compound; symmetry; case; functional; remark; result; expt.
Nb2ZrBa3O9; P4/mmm; -; SevenNet-l3i5 (machine-learned potential); -; lowest optical phonon at the zone centre (negative if imaginary) 64.63 cm⁻¹; -
ScBN2; Aem2; -; rev-vdW-DF2; -; volume 9.7 Å³/atom; -
AlMg; P-6m2; -; MEAM (force field); -; "shear modulus (Hill average) 23.14 GPa; Young's modulus (Hill average) 60.17 GPa; energy relative to the CuPt type structure 13.85 meV/atom; Poisson's ratio (Hill average) 0.300; longitudinal speed of sound in a polycrystal 6.150 km/s; transverse speed of sound in a polycrystal 3.287 km/s"; -
ZrCu2P2; P-3m1; biaxially strained by -0.8% in the (0001) plane; PBEsol; -; strain normal to the (0001) plane 0.620 %; -
SnGe; F-43m; -; LAK; -; density of states within about 0.2 eV of the Fermi level 0.009 states/eV per atom; -
Cu2PtCo; Pmmm; -; EAM (force field); -; volume 11.9 Å³/atom; -
PbMg2; Fm-3m; biaxially strained by +0.75% in the (001) plane; PBE; without LO-TO splitting; top optical phonon 195 cm-1; -
AlMn; Pm-3m; -; LDA; not the ground state; largest spin moment on one atom 1.633 μB; AlMn (τ, P4/mmm): ordered moment 1.94 μB (for Mn)
ScCl3; R-3; -; LDA; -; volume 23.4 Å³/atom; volume 26.11 Å³/atom (293 K, diffraction)
RbH; Fm-3m; lattice fixed to that of KH; GW (G0W0 from PBE); -; calculated smallest direct gap 5.017 eV; -
δ-AuSn; P63/mmc; -; CHGNet 0.3.0 (machine-learned potential); without LO-TO splitting; top optical phonon 87 cm-1; -
Zn2MgO3; Imm2; -1.2% axial strain in the [001] direction; PBEsol; without LO-TO splitting; top optical phonon 544 cm-1; -
t-HfO2; -; biaxially strained by +1% in the (001) plane; CHGNet 0.3.0 (machine-learned potential); -; "energy relative to the unstrained cell 3.723 meV/atom; mean in-plane stress, positive in tension 5.265 GPa"; -
ZrBa2Si2O8; P4bm; -; MACE-MPA-0 (machine-learned potential); -; volume 15.9 Å³/atom; -
SnSi5Ge6; C2; +1% axial strain in the [010] direction; GFN1-xTB (tight binding); doubtful; mean electron mass 0.30 m_e; -
BiTiLa2O6; R3; -; MACE-MPA-0+D3(BJ) (machine-learned potential); -; "shear modulus (Hill average) 28.33 GPa; Young's modulus (Hill average) 76.79 GPa; elastic constant C11 173.2 GPa; elastic constant C12 122.7 GPa; elastic constant C13 69.44 GPa; elastic constant C33 72.44 GPa"; -